First-principles data

| Formula | Space group | System | Method | Remark | Result | experimental value |
|---|---|---|---|---|---|---|
| hafnium zirconium nitride HfZrN2 | P4/mmm | (110) slab, 4.6 Å film | PBEsol | - | DOS near E_F (about ±0.2 eV) 0.500 states/eV per atom | - |
| spinel Sc2MnSe4 | - | - | PBE | - | cell parameter a 11.15 Å | a = 11.11 Å (spinel) |
| BiSbSeTe2 | R3m | - | PBE+D3(BJ) | - | atomic volume 31 Å3/atom | - |
| (100) In2SeS surface | Pmn21 | 4.0 Å film | PBEsol | - | nearest-neighbor distance averaged over all atoms 2.585 Å; distance between the top and bottom atomic planes of the slab 3.232 Å; smallest interatomic separation 2.514 Å | - |
| Sc4AlInN6 | C2/m | - | PBEsol | - | smallest interatomic separation 2.068 Å | - |
| (001) ZrSi2-type hafnium disilicide surface | - | 5.5 Å film | PW91 | doubtful: it includes the strain energy of another functional's geometry | E_surf 1.6 J/m2 | - |
| gallium aluminum phosphide Ga2AlP3 | Imm2 | - | PET-OMat-S (machine-learned potential) | - | atomic volume 21 Å3/atom | - |
| titanium tin fluoride TiSnF8 | Cmmm | 2D sheet, 1 layer | LDA | - | CBM depth below vacuum 7.1 eV | - |
| δ′-niobium nitride | - | S on the N site, 1 in 18 | PBE | - | DOS near E_F (about ±0.4 eV) 0.231 states/eV per atom | - |
| GaIn2PAs2 | I-4m2 | (100) surface, 8.4 Å film | PBE | - | ionization potential 5.0 eV | - |
| lithium silver bismuth oxide LiAgBi2O6 | R3 | - | r2SCAN | - | calculated density 7.628 g/cm³; nearest-neighbor distance averaged over all atoms 2.129 Å; cell parameter a 5.594 Å; cell length c 15.15 Å; avg. distance from Ag to its 6 NNs 2.459 Å; avg. distance from Li to its 6 NNs 2.331 Å | - |
| La3Au4Sn4 intermetallic | Immm | - | r2SCAN+SOC | doubtful: it includes the strain energy of another functional's geometry | formation energy -0.8 eV per atom | - |
| (001) orthorhombic SRO surface | - | 11.1 Å film | PBE | - | vacuum work function 4.6 eV | SrRuO3 (perovskite, Pnma): work function = 5.2 eV |
| (11-20) SnGe2SeTe2 surface | P3m1 | 8.4 Å film | r2SCAN | - | E_surf 0.3 J/m2 | - |
| PbSb2Te4 | - | 2D sheet | PBEsol | - | cell parameter a 4.305 Å; thickness between the outermost atoms 11.11 Å | - |
| β-silver telluride | - | - | r2SCAN+SOC | doubtful | DOS near E_F (about ±0.4 eV) 0.040 states/eV per atom | - |
| Sr | Im-3m | - | r2SCAN | - | atomic volume 56 Å3/atom | Sr (Fm-3m): volume = 56.32 Å³/atom (diffraction) |
| thorium scandium arsenide ThSc3As4 | Pm-3m | neutral Th-site vacancy, 32-atom cell, from the pure elements | MACE-MPA-0 (machine-learned potential) | - | formation enthalpy 3.5 eV | - |
| (010) Hf2V2CN3 surface | C2/m | 4.6 Å film | LDA | doubtful: it includes the strain energy of another functional's geometry | E_surf 3.2 J/m2 | - |
| TiNbCN | P-6m2 | neutral N-site vacancy (next to 1 Nb and 4 Ti), 36-atom cell, from the pure elements | AM05 | doubtful: it includes the strain energy of another functional's geometry | formation enthalpy 3.2 eV | - |
| AlSb (aluminum antimonide) | F-43m | (110) slab, 13.1 Å film | PBEsol+D3 | - | CBM depth below vacuum 4.3 eV | electron affinity = 3.65 eV (single crystal, (110) face, photoelectric threshold minus gap) |
| cesium rubidium copper oxide CsRbCu2O4 | Amm2 | (010) slab, 10.2 Å film | rSCAN | doubtful: it includes the strain energy of another functional's geometry | E_surf 0.2 J/m2 | - |
| Nb2WMo intermetallic | P2/m | Sc on the Nb site, 6.25% Sc | PBE | - | cell parameter a 2.806 Å; unit cell dimension b 4.566 Å; cell length c 5.356 Å; doped-site bond distance d_avg, averaged over the 8 nearest neighbours 2.836 Å; atomic volume change ΔΩ/Ω_0 0.401 % | - |
| Fe2Pd3Pt3 | Fmm2 | - | SevenNet-l3i5 (machine-learned potential) | - | atomic volume 15 Å3/atom | - |